PBEsol predicts that a (1 1 0)-oriented CrMo2 surface in #139 (film 4.3 angstroms in thickness) (remark: doubtful) has a WF of 4.25 eV. PBE predicts that ordered Al0.25In0.75Sb in #221 (remark: doubtful) has an electronic density of states near the Fermi level (within about 0.4 eV) of 0.554 states/eV per atom. PBEsol gives L12 AlNi3 a total magnetic moment per atom of 0.18 μB/atom. In experiments on AlNi3 (Pm-3m), the saturation moment per atom is 0.0575 μB (L12). vdW-DF-C09 gives Sb4S3Te3 in Cm (remark: doubtful: it includes the strain energy of another functional's geometry) a ΔHf of -0.24 eV atom⁻¹. WC gives the (110) surface of chalcopyrite CuInSe2 in I-42d (6.1 Å film) an ionization energy of 4.99 eV. As measured, CuInSe2 (I-42d) has an ionisation energy of 5.65 eV (single crystal, (011) face, photoelectron spectroscopy). PBE predicts that As2BaMn2 in #139 (remark: not the ground state) has an electronic density of states near the Fermi level (within about 0.2 eV) of 0.719 states/eV per atom, a spin polarisation near the Fermi level of -17.98 % and a largest local magnetic moment (spin contribution) of 2.048 μ_B. Measurements on As2BaMn2 (I4/mmm) find an ordered moment of 3.9 μB (ThCr2Si2 type, for Mn). r2SCAN+D3(BJ) gives the (101) surface of theta-Al2Cu in I4/mcm (9.4 Å film) (remark: doubtful: it includes the strain energy of another functional's geometry) a surface energy per unit area of 1.53 J m-2. PBE0 predicts that Gd4O4SSe in #10 has a largest local magnetic moment (spin contribution) of 6.850 μ_B.